Simulation summary

formula; symmetry; case; functional; remark; result; experiment
PtAgRu6; P4/mmm; on the lattice of PtAgCu6; r2SCAN; -; "mean NN distance 2.606 Å; mean distance d_avg of the 12 nearest atoms from the Ru site 2.619 Å"; -
eta-manganese(II) nitride; I4/mmm; opposite spins on successive (110) layers; HSE06; -; largest atomic spin magnetic moment 3.987 Bohr magnetons; Mn3N2 (I4/mmm): ordered moment 3.4 μB (for Mn, 11 K, neutron powder diffraction)
Fe7Ni2; P-3m1; -; PBEsol; -; "density of electronic states g(E) within roughly 0.2 eV on either side of the Fermi level 1.155 states/eV per atom; spin polarization P close to the Fermi level -65.54 %; largest atomic spin magnetic moment 2.611 Bohr magnetons; MCA energy (positive for easy-axis anisotropy) -0.016 meV/atom; uniaxial magnetocrystalline anisotropy constant Ku (positive for easy axis) -0.236 MJ/m³; element-resolved orbital moment for the most magnetic element 0.046 Bohr magnetons"; -
La2AsN; P4/mmm; -; PBEsol; -; mean atomic volume 23.8 Å³ per atom; -
PrAg7O12; Im-3; -; PBEsol; -; mean atomic volume 11.9 Å³ per atom; -
MgTaBi; P4/nmm; -; HSE06; -; density of electronic states g(E) within roughly 0.2 eV on either side of the Fermi level 0.464 states/eV per atom; -
La2Au4Zn2AlGa; C222; +3.6% shear, axes [100] and [010]; HSEsol; doubtful: the k-mesh, or the interpolation on it, may be too coarse; density of electronic states g(E) within roughly 0.2 eV on either side of the Fermi level 0.523 states/eV per atom; -
mitrofanovite Pt3Te4; R-3m; -; OFR2; -; density of electronic states g(E) within roughly 0.2 eV on either side of the Fermi level 0.328 states/eV per atom; -
Zn2CdO3; Cmc21; -; evGW0@r2SCAN; -; calculated bandgap 1.48 eV; -
CuAu3Ag2In4Sn2; Fmm2; -; HISS; -; calculated bandgap 0.00 eV; -
orthorhombic barium metasilicate; -; -; r2SCAN; -; "lowest photon energy hν with α ≥ 10 μm⁻¹ 6.564 eV; reflectance at 589 nm 7.014 %; optical constant n at 589 nm 1.720; k (589 nm) 0.000; optical constant n at 193 nm 2.143; k (193 nm) 0.109"; refractive index 1.67
Rb3FeO4; I4/mmm; -; r2SCAN; doubtful; hole eff. mass (directional harmonic avg.) 2.560 m_e; -
BeCdSeTe; P-4m2; -; PBEsol; -; formation energy per atom -0.44 eV atom⁻¹; -
BaSrPt2Sn6; Amm2; -; HSE06; -; mean atomic volume 26.5 Å³ per atom; -
MoSeTe; C2/m; -; r2SCAN+rVV10; without LO-TO splitting; highest optical phonon frequency at Γ 284 cm^-1; -
Cs2TiF2I4; C2/m; in the unit cell of Cs2TiF2Br4; HSEsol; -; "calculated lowest direct band-gap energy E_dir 1.418 eV; median of the optical transition energies 6.840 eV"; -